Within DFT-HSE06, NiAs-type BaO (temperature: 300) is found to have a HSE06 κ_ph(300 K) along the crystallographic c axis from the Peierls–Boltzmann equation of 4.16 W/(m K). Experiment gives BaO (Fm-3m) a thermal conductivity of 3 W/(m K) (300 K, experimental value quoted from Landolt-Börnstein).

Within HSE06+D3, O7Te3Tl2 (space group P-1, No. 2) (temperature: 300) is found to have a HSE06 κ_ph(300 K) along the crystallographic c axis from the Peierls–Boltzmann equation of 0.70 W/(m K).

Ga4GeSb2Te (space group I-42m, No. 121) (temperature: 300, grain: 1) was studied in DFT-HSE06, where its HSE06 κ_ph(300 K) along the crystallographic c axis from the Peierls–Boltzmann equation equals 12.00 W/(m K).

GeO4Si (space group P3_121, No. 152) (temperature: 300) was studied in DFT-HSE06, where its HSE06 κ_ph(300 K) along the crystallographic c axis from the Peierls–Boltzmann equation equals 7.48 W/(m K).

In2Mg3S6 (space group C2/m, No. 12) (temperature: 300) was studied in DFT-HSE06, where its HSE06 κ_ph(300 K) along the crystallographic c axis from the Peierls–Boltzmann equation equals 1.87 W/(m K).

B2InO6Sc (space group R-3, No. 148) (temperature: 300) was studied in DFT-HSE06, where its HSE06 κ_ph(300 K) along the crystallographic c axis from the Peierls–Boltzmann equation equals 12.00 W/(m K).

CdHgTe2 (space group R3m, No. 160) (temperature: 300) was studied in DFT-HSE06, where its HSE06 κ_ph(300 K) along the crystallographic c axis from the Peierls–Boltzmann equation equals 1.71 W/(m K).

zinc-blende BeS (space group F-43m, No. 216) (temperature: 300) was studied in DFT-HSE06, where its HSE06 κ_ph(300 K) along the crystallographic c axis from the Peierls–Boltzmann equation equals 168.79 W/(m K).

La4O4SSe2 (space group Amm2, No. 38) (temperature: 300) was studied in DFT-HSE06, where its HSE06 κ_ph(300 K) along the crystallographic c axis from the Peierls–Boltzmann equation equals 2.03 W/(m K).

BGO (Bi4Ge3O12) (temperature: 300) was studied in DFT-HSE06, where its HSE06 κ_ph(300 K) along the crystallographic c axis from the Peierls–Boltzmann equation equals 2.16 W/(m K). Experimentally, Bi4Ge3O12 (I-43d) has a thermal conductivity of 2.59 W/(m K) (eulytine, single crystal, 300 K).

InAlO3 (space group P63/mmc) (temperature: 300) was studied in DFT-HSE06, where its HSE06 κ_ph(300 K) along the crystallographic c axis from the Peierls–Boltzmann equation equals 24.50 W/(m K).

S2Sc2Se (space group Fddd, No. 70) (temperature: 300) was studied in DFT-HSE06, where its HSE06 κ_ph(300 K) along the crystallographic c axis from the Peierls–Boltzmann equation equals 4.86 W/(m K).

wurtzite-derived Mg2N3P (temperature: 300) was studied in DFT-HSE06, where its HSE06 κ_ph(300 K) along the crystallographic c axis from the Peierls–Boltzmann equation equals 32.47 W/(m K).

Mg2O3Zn (space group Immm, No. 71) (temperature: 300) was studied in DFT-HSE06, where its HSE06 κ_ph(300 K) along the crystallographic c axis from the Peierls–Boltzmann equation equals 16.10 W/(m K) and its increase in lattice thermal conductivity on isotopic purification at 300 K (HSE06) equals 2.4 %.

Within DFT-HSE06, BCa3O3Sb (space group P6_3/mmc, No. 194) (temperature: 300) is found to have a HSE06 κ_ph(300 K) along the crystallographic c axis from the Peierls–Boltzmann equation of 2.40 W/(m K).

Within DFT-HSE06, Cu2ZnGeTeS3 (space group Cm) (temperature: 300) is found to have a HSE06 κ_ph(300 K) along the crystallographic c axis from the Peierls–Boltzmann equation of 5.86 W/(m K).